Computed values

In the lab, unstrained ZnO (P63mc) shows a volume of 11.80 Å³/atom (diffraction). PBEsol+D3(BJ) gives B3 zinc oxide (-1% biaxial strain parallel to (111)) a volume of 11.6 Å³/atom.

Measurements on NbSi2 (P6222) find a formation enthalpy of -138 kJ/mol (298 K). DFT (PBEsol) predicts that NbSi2 [Cmcm] has an energy of formation of -0.50 eV/atom.

PET-MAD-S 1.6 (machine-learned potential) gives TiMg₂SiO₆ [R3, rhombohedral] a volume of 9.4 Å³/atom.

RPBE gives a sheet of SbNbSe4 (+1.5% biaxial strain in its plane) a density of states within about 0.2 eV of the Fermi level of 0.206 states/eV per atom.

DFT (PBE) gives Hf₂AlKO₆ [P4/mmm, tetragonal] (remark: doubtful: it includes the strain energy of another functional's geometry) an energy of formation of -2.35 eV/atom.

PBE0 gives LaYCr2O6 [R3] (at 2.5 GPa) a calculated smallest direct gap of 5.235 eV and a largest spin moment on one atom of 2.824 μB.

PET-OMat-S (machine-learned potential) gives NbTi₃ZrN₅ [I4mm, tetragonal] (remark: without LO-TO splitting) a top optical phonon of 592 cm-1.

PBE+D3(BJ) predicts that InBi₃S₃Se₃ [R3m, rhombohedral] (+1% biaxial strain parallel to (001)) has a volume of 26.2 Å³/atom.

DFT-LDA gives TaFeAl10 [P312] a density of states within about 0.4 eV of the Fermi level of 0.280 states/eV per atom.

rSCAN predicts that MoHfN₂ [P-6m2, hexagonal] has a density of states within about 0.2 eV of the Fermi level of 0.254 states/eV per atom and a mean Fermi velocity of 2.274 10⁵ m/s.

PET-OMat-S (machine-learned potential) gives InGa2PAs2 [P3m1] (+2% uniaxial strain along [11-20]) a volume of 25.0 Å³/atom.

DFT (PBEsol) gives Ag₃LaSi₂ [P6/mmm, hexagonal] an energy of formation of -0.19 eV/atom.

In the lab, unstrained TiCoSb (C1b half-Heusler, F-43m) shows a = 5.883 Å (X-ray powder diffraction). DFT (PBEsol) gives half-Heusler titanium cobalt antimonide (-2% biaxial strain parallel to (111)) a lattice constant a of 5.776 Å, a density of 7.886 g/cm³, a mean distance to the nearest neighbour of 2.480 Å, a shortest distance from Ti to its first shell of neighbours of 2.473 Å, a longest distance from Ti to its first shell of neighbours of 2.583 Å and a strain normal to the (111) plane of 1.816 %.

EAM (force field) predicts that CuAl [Pmmn, orthorhombic] (+3.6% equibiaxial strain in (010), other strain components zero) (remark: doubtful: it relaxed to a cell whose proportions differ from the given one's by over 8%) has a lowest optical phonon at the zone centre (negative if imaginary) of 93.28 cm⁻¹.

r²SCAN+rVV10 gives ordered KBr₀.₅Cl₀.₅ [P4/mmm, tetragonal] a calculated band gap of 5.20 eV.

BLYP+D3 predicts that K2Au2I3Cl3 [Fmm2] has a hole mass (harmonic mean over directions) of 0.146 m_e.

DFT (PBEsol) gives Al₂Ga₃InSb₆ [Cm, monoclinic] (-1.6% axial strain in the [010] direction) a lattice constant a of 22.88 Å, a lattice constant b of 4.317 Å, a lattice constant c of 7.632 Å, a density of 5.192 g/cm³, a mean distance to the nearest neighbour of 2.657 Å and a shortest distance from Sb to its first shell of neighbours of 2.621 Å.

DFT (PBEsol) gives HfPN₃ [Amm2, orthorhombic] (remark: doubtful) a mean electronic relative permittivity of 5.487 and a long-wavelength refractive index (mean over directions) of 2.342.

DFT (PBEsol) predicts that B₃NPAs [P3m1, trigonal] has an energy of formation of -0.08 eV/atom.

Experiment gives CoSi2 (Fm-3m) a bulk modulus of 158 GPa (298 K, 660 Å film on Si(100), from fitted C11 and C12, Brillouin scattering). r2SCAN meta-GGA predicts that CoSi2 [I4/mmm] has a bulk modulus of 189 GPa.

DFT (PBE) predicts that SnSi4C5 [R3m] (+3% biaxial strain in the (0001) plane) has a volume of 12.2 Å³/atom.

DFT (PBE) gives Sn₃GeSi₂N₈ [Pm, monoclinic] (+1.6% equibiaxial strain in (010), other strain components zero) a mean electron mass of 0.20 m_e.

DFT (PBEsol) gives AlScBi₂O₆ [P4/mmm, tetragonal] (P = 10 GPa) a mean electron mass of 0.15 m_e.

DFT (PBEsol) predicts that a 2D slab of NbVS₄ has a density of states within about 0.2 eV of the Fermi level of 0.860 states/eV per atom.

DFT (PBEsol) gives PbCsBr₂I [Amm2, orthorhombic] (+3% axial strain in the [100] direction) a hole mass (harmonic mean over directions) of 0.178 m_e, an energy relative to the unstrained cell of 3.921 meV/atom and a uniaxial stress, positive in tension of 0.971 GPa.

DFT-LDA gives Sb₂RuCoO₆ [P4mm, tetragonal] (P = 2 GPa) (remark: doubtful: it relaxed to a cell whose proportions differ from the given one's by over 8%) a density of states within about 0.2 eV of the Fermi level of 0.552 states/eV per atom and a largest spin moment on one atom of 0.001 μB.

PBE0@PBE gives SnGeSiN₄ [Pm, monoclinic] a calculated smallest direct gap of 3.463 eV.

DFT (PBE) gives TiRuIr2O8 [Cmm2] (+1.6% uniaxial strain along [010]) a longest distance from O to its first shell of neighbours of 2.053 Å and a mean transverse strain of -0.289 %.

LDA+SOC predicts that Zn₂PdPt [Pmmm, orthorhombic] (+2% biaxial strain parallel to (001)) has a density of states at the Fermi level of 0.202 states/eV per atom and a mean Fermi velocity of 10.34 10⁵ m/s.

PET-OMat-S (machine-learned potential) gives TaSiC₂ [R3m, rhombohedral] a shear modulus (Hill average) of 87.89 GPa, a Young's modulus (Hill average) of 228.8 GPa, an elastic constant C11 of 354.1 GPa, an elastic constant C12 of 113.0 GPa, an elastic constant C13 of 101.1 GPa and an elastic constant C33 of 395.2 GPa.

DFT (PBEsol) gives a 2D slab of MoS₂ (molybdenum disulfide) (in the MoSe₂ lattice) an electron affinity of 4.78 eV.

In the lab, CaTiO3 (perovskite, Pnma) shows a band gap of 3.5 eV (approximate). PBE0 gives cubic calcium titanate a calculated band gap of 4.07 eV.